- yttrium nickel gallium germanide Y4Ni2GaGe4 (No. 12): DFT (r2SCAN) magnetic moment per atom 0.00 μB per atom
- matlockite (PbClF) (P4/nmm): r²SCAN+rVV10 average volume per atom 20.0 Å³/atom [observed: volume 20.31 Å³/atom (diffraction)]
- MgTe2O5 (Pbcn), Sb on Te's site: derived from HSE06, and from the study of a defect (r²SCAN+rVV10, against HSE06's band edges, with one trapped carrier's self-interaction removed) energy distance of the dopant acceptor level from the valence or conduction band edge, whichever is closer 0.75 eV
- titanium tantalum silicide TiTa3Si2 (No. 11): DFT (r2SCAN) formation energy per atom -0.63 eV per atom
- Hf3SbN2 (No. 194): DFT (r2SCAN) compression modulus 191 GPa
- TaPt5Al intermetallic (No. 123): DFT (r2SCAN) compression modulus 231 GPa
- potassium lithium niobium sulfide KLi2NbS4 (No. 121): HSEsol theoretical minimum direct energy gap 3.04 eV, volumetric mass density 2.47 g/cc, energy relative to competing phases 61 meV per atom
- CuInSiS4 (No. 82): hybrid DFT (HSE06) theoretical bandgap 2.24 eV
- gallium aluminum oxide GaAl3O6 (No. 33): DFT (r2SCAN) average volume per atom 9.2 Å³/atom
- calcium tin telluride CaSnTe2 (No. 166), (0001) surface: r²SCAN+rVV10 surface energy σ 0.41 J m⁻²
- NaIr5Zn2Al2As (No. 129): DFT (r2SCAN) average volume per atom 15.4 Å³/atom
- boron nitride (No. 160): r²SCAN+rVV10 G-modulus 406 GPa, Young's modulus of elasticity 906 GPa [observed: BN (h-BN, P63/mmc): Young's modulus 84 GPa (ceramic, 298 K); BN (zincblende, F-43m): shear modulus 410 GPa (ceramic, resonance ultrasound spectroscopy with micromechanics correction)]
- CeTi7N8 (Fm-3m): DFT (r2SCAN) average volume per atom 10.3 Å³/atom
- LiCa4B3N6 (Im-3m): DFT (r2SCAN) average volume per atom 12.7 Å³/atom [observed: volume 12.86 Å³/atom (diffraction)]
- Ruddlesden-Popper strontium orthotitanate (No. 139): r²SCANh magnetic moment per atom 0.00 μB per atom
- TaPd intermetallic (No. 129), carbon at an interstitial site: DFT (r2SCAN) binding energy of an extra carbon atom to the host lattice -0.56 eV, partial atomic volume of a single added C atom 7.4 Å^3, difference in total cell magnetic moment (with minus without one interstitial C atom) 0.00 μB
- iridium platinum boride IrPtB2 (No. 51), (001) surface: DFT (r2SCAN) work function 5.05 eV
- bismuth aluminum oxide BiAlO3 (No. 26), (012) surface: DFT (r2SCAN) surface energy σ 1.02 J m⁻²
- ScAlB2O6 (C2/c): DFT (r2SCAN) volumetric mass density 3.90 g/cc, energy relative to competing phases 5 meV per atom, atomisation energy per atom 6.82 eV per atom
- Ga8SbAs7 (No. 31): DFT (r2SCAN) magnetic moment per atom 0.00 μB per atom
- strontium gold oxide SrAuO2 (No. 12), hydrogen at an interstitial site: the study of a defect (r²SCAN, against HSE06's band edges) ΔEf of the defect at midgap under optimal growth conditions for its formation 1.44 eV
- Hf2TiO6 (P21/c): r²SCAN+U average volume per atom 11.5 Å³/atom
- LaTa3W3MoS14 (No. 6), non-spin-polarized: r²SCAN+rVV10 volumetric mass density 6.38 g/cc, atomisation energy per atom 5.90 eV per atom
- orthorhombic Y2TiO5 (No. 62): a learned potential, on slabs that it relaxed and DFT didn't area-weighted surface energy of the Wulff shape (MLIP-relaxed slabs, no DFT relaxation) 1.17 J m⁻², relative area of the predominant {hkl} family on the equilibrium crystal shape (ECS), from MLIP-optimized slabs without DFT reoptimization 52 %, equilibrium morphology flatness from MLFF-optimised slabs without DFT re-optimisation 1.23, Wulff shape elongation (MLIP-relaxed slabs, no DFT relaxation) 1.07, Wulff shape sphericity (MLIP-relaxed slabs, no DFT relaxation) 0.87
- Na2CaCu2Ge2Se6 (No. 5): the study of doping limits (r²SCAN+rVV10, against HSE06's band edges) p-type pinning level E_pin − E_VBM 0.88 eV, n-type Fermi-level pinning position below the conduction band edge 1.18 eV, lower of the two doping limits, each measured into the gap from its band edge 0.88 eV
- Sr3C14O3 (No. 174): r²SCAN+rVV10 formation energy per atom -0.86 eV per atom
- La2CoCu2 (Cmcm): DFT (PBEsol) average volume per atom 20.3 Å³/atom
- Na3Fe5O9 (C2/c): r²SCAN+U compression modulus 95 GPa
- BSCl (No. 164): hybrid DFT (HSE06) theoretical minimum direct energy gap 4.32 eV
- KHf12B16Bi7 (P3m1): r²SCAN+rVV10 volumetric mass density 10.85 g/cc, energy relative to competing phases 54 meV per atom, atomisation energy per atom 6.32 eV per atom, electronic DOS g(EF) 0.18 per eV per atom
- BC19N4 (No. 8): r²SCAN+U+rVV10 E_exf per unit area 65.2 meV Å⁻², exfoliation energy excluding the vdW contribution 46.9 meV Å⁻²
- Cr3Os2Ag2 (I4/mmm): DFT (r2SCAN) magnetic moment per atom 1.09 μB per atom